Computed values

Crystal, Space group, Case, Theory, Remark, Result, experiment
Ti2ZnN, P63/mmc, +2% biaxial strain in the (0001) plane, HISS, -, mean atomic volume 13.2 Å³/atom, -
Au3Sn6BiSb2, C2/m, "+1.5% uniaxial strain along [001], other dimensions held", HSE06, -, theoretical bandgap 0.00 eV, -
CaTlSbBr2Cl4, "C2, #5", uniaxially strained by +1.5% along [001], PBEsol, -, low-frequency dielectric constant 13.1, -
Nb3IrNi2, P4/mmm, on the lattice of Nb3IrPt2, HSE06, without LO-TO splitting, ω_max(Γ) 197 cm⁻¹, -
ScZrRhCu, "F-43m, #216", -, PBEsol+DMFT, -, largest persistent d-electron local moment in the paramagnet 0.035 Bohr magnetons; largest instantaneous d-electron local moment 1.218 Bohr magnetons; quasiparticle mass enhancement 1.019, -
Au3SiF7, Cm, -, PBEsol, doubtful, average electron effective mass 1.52 m_0, -
SnPbSi2CGe3, "Cm, #8", -, HISS, -, mean atomic volume 21.5 Å³/atom, -
YRuPO, "P4/nmm, #129", -, rSCAN, -, DOS within ~0.2 eV of E_F 0.288 states/eV per atom, -
Ba4SSe3, P4/mmm, on the lattice of Sr4SSe3, HSE06, -, theoretical smallest valence-to-conduction band gap at the same k-point 2.461 eV, -
M'-YTaO4, -, -, HSE06, -, mean atomic volume 12.3 Å³/atom, volume = 12.25 Å³/atom (diffraction)
SnHgZn3S3Te2, "Cm, #8", -, r²SCANh, -, mean atomic volume 25.8 Å³/atom, -
AlNbO4, P2/c, -, SevenNet-l3i5 (machine-learned potential), -, mean atomic volume 10.4 Å³/atom, -